Simulation summary

At the vdW-DF-C09 level, TiBiRu$_2$O$_6$ [R3] shows a N(E) within ~0.2 eV of E$_F$ of 0.555 states/eV per atom, a spin polarization P close to the Fermi level of -60.26 % and a largest on-site spin moment of 0.474 μB.
At the optB88-vdW level, MoC (molybdenum monocarbide) [P6$_3$/mmc] shows a N(E) within ~0.2 eV of E$_F$ of 0.337 states/eV per atom.
According to r2SCAN, rock-salt titanium nitride [Fm$\bar{3}$m] (+2% (110) biaxial strain) has a N(E) within ~0.2 eV of E$_F$ of 0.427 states/eV per atom, an average Fermi velocity of 6.989 10⁵ m/s, an elastic strain energy of 13.79 meV atom⁻¹ and an average in-plane stress (tensile positive) of 11.43 GPa.
According to rSCAN, GeGa$_2$Te$_4$ [R$\bar{3}$m] (at a pressure of 4.5 GPa) has a N(E) within ~0.2 eV of E$_F$ of 0.437 states/eV per atom.
At the PBEsol level, Li3Hg [Fm-3m] shows a N(E) within ~0.2 eV of E$_F$ of 0.411 states/eV per atom and an average Fermi velocity of 8.003 10⁵ m/s.
At the PBEsol level, LuNi$_2$B$_2$C (lutetium nickel borocarbide) [I4/mmm] ((001)-plane biaxial strain: +3%, cell clamped out of plane) shows a N(E) within ~0.2 eV of E$_F$ of 0.503 states/eV per atom, an elastic strain energy of 24.64 meV atom⁻¹ and an average in-plane stress (tensile positive) of 11.98 GPa.
According to MS2, TiWO$_4$ [I$\bar{4}$m2] has a N(E) within ~0.2 eV of E$_F$ of 0.301 states/eV per atom.
At the revPBE level, Lu$_3$Sc$_5$S [P$\bar{6}$2m] shows a N(E) within ~0.2 eV of E$_F$ of 1.212 states/eV per atom.
According to PBE, Ni (nickel) [Im$\bar{3}$m] has a N(E) within ~0.2 eV of E$_F$ of 1.639 states/eV per atom, an average Fermi velocity of 2.689 10⁵ m/s, a spin polarization P close to the Fermi level of -65.69 % and a largest on-site spin moment of 0.548 μB. As measured, Ni (Fm-3m) has an ordered moment of 0.62 μB (for Ni, neutron scattering).
At the PBEsol level, HfZrN$_2$ [P4/mmm] shows a N(E) within ~0.2 eV of E$_F$ of 0.300 states/eV per atom, an average Fermi velocity of 10.43 10⁵ m/s, a Voigt–Reuss–Hill shear modulus of 167.3 GPa, a Young's modulus E in the Hill approximation of 417.8 GPa, an elastic stiffness constant C$_{11}$ of 496.7 GPa and an elastic stiffness constant C$_{12}$ of 234.8 GPa.
At the LDA level, TaMo3N4 [P2/m] shows a N(E) within ~0.2 eV of E$_F$ of 0.481 states/eV per atom.
At the PBE+rVV10L level, TaMoIn$_6$ [P4/mmm] (remark: doubtful) shows a N(E) within ~0.2 eV of E$_F$ of 0.295 states/eV per atom and a spin polarization P close to the Fermi level of 25.01 %.
According to PBEsol, Mn5S4Se [R3m] has a N(E) within ~0.2 eV of E$_F$ of 0.623 states/eV per atom, a spin polarization P close to the Fermi level of -33.56 % and a largest on-site spin moment of 4.215 μB.
At the PW91 level, Cu$_2$PtNi [P3m1] shows a N(E) within ~0.2 eV of E$_F$ of 0.977 states/eV per atom, an average Fermi velocity of 3.239 10⁵ m/s, a spin polarization P close to the Fermi level of -53.21 % and a largest on-site spin moment of 0.508 μB.
According to PBE+D3(BJ), MgZn3S4 [Pm-3m] (at 10 GPa) (remark: doubtful) has a N(E) within ~0.2 eV of E$_F$ of 0.072 states/eV per atom.
According to MS2, ZrTi2N3 [I4/mmm] (-4.5% uniaxial strain along [100]) has a N(E) within ~0.2 eV of E$_F$ of 0.361 states/eV per atom.